Simulation summary

With r²SCAN+rVV10, we obtain for V(S)^{0} in InLiS2 (R-3m) a change of the net moment by a vacancy of 0.00 μB.
With PBEsol, with HSE06's band energies, we obtain for BaO2Zn (P3121) (carriers: electrons) an electron mobility from full matrix elements, along the best axis of 72 cm²/(V s), an electron mobility in the basal plane, where the crystal is tetragonal, trigonal or hexagonal of 62 cm²/(V s), an electron mobility along c, where the crystal is tetragonal, trigonal or hexagonal of 72 cm²/(V s), a weighted electron mobility, the mobility times the density-of-states mass to the power 3/2 of 16 cm²/(V s), a momentum relaxation time of electrons of 15 fs and a size of the Seebeck coefficient with 10¹⁸ electrons per cm³, by that model of 330 μV/K.
With DD-r²SCANH with spin-orbit coupling, we obtain for Cu2CdO4 (I41/a) a calculated band gap of 1.43 eV.
Calculations on ClCrI2 (C2/m) with r²SCAN+rVV10 yield an exfoliation energy of 12.9 meV/Å².
Calculations on interstitial P in Hf2GaC (P63/mmc) with r²SCAN (remark: with one Ga atom pushed out of its site, with the framework broken) yield a binding energy of one added P atom of 1.17 eV.
With HSE06, we obtain for Ag16Cd8O32PdSi7 (P1) a calculated least direct gap of 1.28 eV.
With r²SCAN, we obtain for dilute-limit Cu incorporation in Ta5W4 (I4/mmm) a heat of solution of Cu of 0.98 eV, a heat of solution of Cu at saturation of 0.98 eV, a change of volume by one atom of Cu of -2.5 Å³ and an excess of the heat at saturation over that from the element of 0.00 eV.
With r²SCAN+U, we obtain for a (1 1 0)-oriented surface of O7Si2Ti2 (C2/m) an adsorption energy of H2O on a metal or metalloid ion of -1.06 eV, an adsorption energy of CO on a metal or metalloid ion of -0.62 eV and an adsorption energy of CO on a metal or metalloid ion less that of H2O of 0.44 eV.
With HSE06, we obtain for ordered Mg0.25Zn0.75O (Pmn21) a calculated band gap of 3.21 eV. Experiment gives Mg0.25Zn0.75O (alloy, wurtzite, P63mc) a band gap of 3.8 eV (film, 300 K, optical absorption).
With r²SCAN, we obtain for PrRh2Sn4 (Pnma) a formation energy of -0.66 eV/atom.
Calculations on GdRh4Sr (F-43m) with r²SCAN (remark: the magnetic order is undecided) yield a largest atomic moment of 7.08 μB, a magnetisation of 0.74 T, a size of the spin polarisation at Fermi level of 19 % and a lead of parallel spins over the best other order of 3 meV per magnetic atom.
With r²SCAN+U, we obtain for CoFe4O8Zn (R3m) a magnetic moment of 0.93 μB/atom. Measurements on Co0.5Zn0.5Fe2O4 (alloy, Fd-3m) find a saturation moment per atom of 0.8286 μB (nanostructure, 4 K, VSM to 10 T).
Calculations on the (001) surface of Rb2TaNiSe4 (Fddd) with r²SCAN yield a surface energy of 0.11 J/m2.
Calculations on murdochite-type MnNi6O8 with r²SCAN+U, with HSE06's ε∞ yield a static dielectric constant of 10.6.
Calculations on a (1 1 1)-oriented surface of La3Tl (Pm-3m) with RPBE yield an adsorption energy of N by RPBE of -2.16 eV.
With r²SCAN, we obtain for Ba2N2Zn (I4/mmm) a density of 5.43 g/cm³, an energy above competing phases of -51 meV/atom and a cohesive energy of 3.63 eV/atom.